DFT results

r²SCAN run on monoclinic AlBi8Lu7O32(01-1) surface [C2, monoclinic] (remark: may be polar) finished: specific surface energy = 1.1 J/m2
the study of doping limits (r2SCAN, against HSE06's band edges) run on orthorhombic AgPS [Pnma, orthorhombic] finished: n-type doping limit (E_CBM − E_F) = 0.06 eV, VBM-referenced Fermi energy at the hole-doping limit = -0.71 eV, minimum of the electron and hole doping limits = -0.71 eV
r2SCAN+rVV10 run on triclinic AgCu3In4Te8 [P1, triclinic] finished: G = 19 GPa, E-modulus = 51 GPa
G0W0 from r2SCAN run on triclinic Ga2GeO5 [P-1, triclinic] finished: calculated minimum direct gap minus fundamental gap from G0W0, excluding exciton binding = 0.10 eV
r2SCANh run on orthorhombic Ga15Mo8O48Sb [Fmm2, orthorhombic] finished: calculated band gap with SOC = 0.74 eV, density = 6.05 g/cc, energy above the lowest-energy combination of other phases = 64 meV per atom
r²SCAN run on cubic Cl3La3Si [I4132, cubic] finished: density = 4.26 g/cc, energy above the lowest-energy combination of other phases = -40 meV per atom, cohesive energy per atom = 4.87 eV atom⁻¹, electronic DOS g(E_F) = 0.39 per eV per atom
the study of adsorption in HSE06+D4 (starting from r2SCAN's structures) run on monoclinic As3GePd4(011) surface [Pm, monoclinic] finished: hydrogen adsorption energy E_ads at the HSE06-D4 level = -0.14 eV
r2SCAN+rVV10 run on monoclinic AsBi3Te3(001) surface [P21/m, monoclinic] finished: specific surface energy = 0.3 J/m2
r²SCAN run on hexagonal Co7Fe [P-6m2, hexagonal] finished: elongation of the Wulff shape = 1.04, flatness of the Wulff polyhedron = 1, weighted surface energy of the Wulff shape = 2.29 J/m2, formation energy E_f of 5 nm NPs = 0.241 eV atom⁻¹, sphericity of the Wulff shape = 0.96, proportion of the equilibrium crystal habit covered by {0001} faces = 12 %
HSE06 run on TlCu3Se2 [C2/m] finished: calculated smallest direct band-gap energy E_g,dir = 0.92 eV, calculated band gap with SOC = 0.62 eV
r²SCAN run on Hf4Pd18Hg2C [I4mm], no spin finished: atomic volume = 16 Å3/atom
r²SCAN run on trigonal Al2Ge2Y [P-3m1, trigonal] finished: G = 40 GPa, E-modulus = 102 GPa
r²SCAN run on monoclinic Sc6Se3Te(100) surface [P21/m, monoclinic] finished: specific surface energy = 0.9 J/m2
r²SCAN run on hexagonal NNi3 [P6322, hexagonal] finished: proportion of the equilibrium crystal habit covered by {0001} faces = 4.1 %
r2SCAN+rVV10 run on orthorhombic Eu(011) surface [Cmme, orthorhombic] finished: vacuum work function = 2.6 eV; vs expt.: Eu (bcc, Im-3m): work function = 2.5 eV (photoemission)
r²SCAN run on orthorhombic Bi5Ca3Pd6 [Immm, orthorhombic] finished: G = 23 GPa, E-modulus = 62 GPa